## ZrV2S3Se3 in P3m1
r2SCAN+D3(BJ) results
ρ_calc: 4.694 g cm⁻³
avg. NN distance rNN: 2.489 Å
unit-cell edge length a: 3.486 Å
unit cell dimension c: 17.69 Å
V-site bond length averaged over the 6 nearest neighbours: 2.485 Å

## KRbS in No. 194
PBEsol results
remark: without LO-TO splitting
ω_max(Γ): 179 cm^-1

## Y₃GaO₆ in No. 36, at 12 GPa
PBEsol0 results
calculated direct gap Eg,dir: 6.489 eV
measured: Y3GaO6 (Cmc21) at ambient pressure: band gap 5.49 eV (powder, UV-visible absorption)

## CsRbLi4As2 in Pmm2
rVV10+SOC results
volume: 26 Å³/atom

## Zr₄CN₂O in No. 10, on the lattice of Ti4CN2O
TM results
calculated electronic band gap: 0.0 eV

## PbCdSn2Sb4 in I-4, +1.6% biaxial strain in the (001) plane, other dimensions held
PET-OMat-S (machine-learned potential) results
remark: without LO-TO splitting
ω_max(Γ): 150 cm^-1

## Ba₃NiO₄ in No. 167, -1.2% uniaxial strain along [11-20]
r2SCAN+rVV10 results
highest spin magnetic moment among all atomic sites: 1.371 μ_B

## ordered Hf₀.₅Zr₀.₅BiS in No. 44
HSE06 results
mean density of states in a window of roughly ±0.2 eV centred on EF: 0.196 states/eV per atom

## HfSi₂C₃ in No. 156
r2SCAN+D3(BJ)-ATM results
formation enthalpy: -0.2 eV/atom

## NbAgCoNi₃ in No. 160
r2SCAN results
polycrystalline longitudinal sound velocity: 6.068 km s⁻¹
isotropic aggregate VS: 3.260 km s⁻¹
Debye temperature derived from elastic moduli: 468.6 K

## La₂Ti₄CoIr₃ in No. 38
r2SCAN results
ρ_calc: 9.439 g cm⁻³
avg. NN distance rNN: 2.642 Å
unit-cell edge length a: 6.047 Å
unit cell dimension b: 6.053 Å
unit cell dimension c: 10.62 Å
mean interatomic distance between iridium and its 5 nearest neighbouring atoms: 2.569 Å

## CaLa₂InO in No. 123
MACE-MPA-0 (machine-learned potential) results
volume: 25 Å³/atom

## FeC2 in Cmmm, on the lattice of FeB2
PBEsol results
mean density of states in a window of roughly ±0.4 eV centred on EF: 0.711 states/eV per atom
spin polarization P close to the Fermi level: -34.60 %
highest zone-center phonon frequency of the computed cell: 1386 cm^-1
highest spin magnetic moment among all atomic sites: 0.476 μ_B

## magnesium oxide (MgO) in No. 160
HSEsol results
calculated direct gap Eg,dir: 5.224 eV
measured: MgO (rock-salt, Fm-3m): band gap 7.8 eV (approximate)

## LaInZnSn in Pmmm
PET-OMAD-S (machine-learned potential) results
G_VRH: 32.14 GPa
Hill-averaged Young's modulus: 82.39 GPa
Poisson's ratio νH in the Hill approximation: 0.282
polycrystalline longitudinal sound velocity: 3.755 km s⁻¹
isotropic aggregate VS: 2.070 km s⁻¹
Debye temperature derived from elastic moduli: 237.3 K

## TiAs₂S₆ in No. 146
LDA results
volume: 22 Å³/atom

## Ba2BeN2 in I4/mmm, +1.5% uniaxial strain along [100], other dimensions held
GW (G0W0 from PBE) results
calculated electronic band gap: 1.6 eV

## Mo₅Sn in No. 65
r2SCAN+D3(BJ) results
formation enthalpy: 0.1 eV/atom

## iron monoboride (FeB) in No. 63, -1.2% biaxial strain in the (001) plane
r2SCAN+SOC results
net spin moment: 0.9 μ_B/atom
measured: unstrained FeB (FeB type, Pnma): saturation moment per atom 0.56 μB (bulk magnetic measurements)

## gadolinium pyrosilicate (Gd₂Si₂O₇) in No. 12, +1.5% biaxial strain in the (100) plane
mTASK results
highest spin magnetic moment among all atomic sites: 6.778 μ_B

## ordered Mg₀.₇₅Hg₀.₂₅S₀.₂₅Se₀.₇₅ in No. 38
LDA+SOC results
calculated electronic band gap: 1.0 eV

## WC-type molybdenum mononitride, +2.4% shear strain between [11-20] and [0001]
PET-OMat-S (machine-learned potential) results
lowest zone-centre optic mode frequency (negative when imaginary): 348.6 cm^-1

## TiMoSi₂ in No. 71
PBEsol results
remark: without LO-TO splitting
ω_max(Γ): 414 cm^-1

## Ti₂CSb in No. 194
SevenNet-0 (machine-learned potential) results
bulk modulus K: 138 GPa